Computed values

Crystal, Symmetry, experiment, Theory, Remark, Volume [Å³ per atom]
As4Ba3Cd2, C2/m, "volume = 29.56 Å³/atom (296 K, diffraction)", PBE, -, 30.6
spinel Mn2TiO4, Fd-3m, volume = 11.67 Å³/atom (diffraction), SevenNet-0 (machine-learned potential), not the ground state, 12.0
HfN3Ti2, I4/mmm, -, MACE-MPA-0 (machine-learned potential), -, 10.4
Al2In3Sb5, Cm, -, PET-OMAD-S (machine-learned potential), -, 32.3
vacancy-ordered double perovskite cesium tin(IV) chloride, -, volume = 30.97 Å³/atom (diffraction), SevenNet-0 (machine-learned potential), -, 34.8
Ba2MoWO8, I-4, -, PBE, -, 17.5
CdO, F-43m, CdO (Fm-3m): volume = 12.94 Å³/atom (diffraction), PBE+D3(BJ), -, 16.7
Cd4Te5Zn, R3m, -, r2SCAN, -, 33.9
BaCl2, Pnma, volume = 29.24 Å³/atom (diffraction), LDA, -, 26.9
C2N4NbTa5, Imm2, -, PET-OMat-S (machine-learned potential), -, 11.8
ilmenite-type calcium stannate, -, volume = 13.29 Å³/atom (diffraction), r2SCAN, -, 13.5
AgTi2, I4/mmm, -, EAM (force field), -, 17.9
ZrMo2N3, P6322, -, PET-OMAD-S (machine-learned potential), -, 10.5
high-temperature barium germanate, -, -, MACE-MPA-0 (machine-learned potential), -, 17.8
S3SeSi2, Cm, -, PBE+D3(BJ), -, 24.8
Hf2SSe3, P-3m1, -, MACE-MPA-0+D3(BJ) (machine-learned potential), -, 23.2
GeNi3Si2Ti3, P-6, -, PBE, -, 13.5
Al4BaGeSi3Zr, Pm, -, vdW-DF-C09, -, 21.0
C2SiTi, P63mc, -, PBE, -, 11.8
LaLuO2Cl2, Imma, -, PBE, -, 18.6
cesium strontium bromide (CsSrBr3), Pnma, -, PBEsol, -, 39.6
CuAu-ordered AlGaAs2, P-4m2, -, r2SCAN, -, 22.9
Ge3Sb2Se2STe3, Cm, -, PET-MAD-S 1.6 (machine-learned potential), -, 29.1
AlN3Sc2, Immm, -, PBEsol, -, 10.3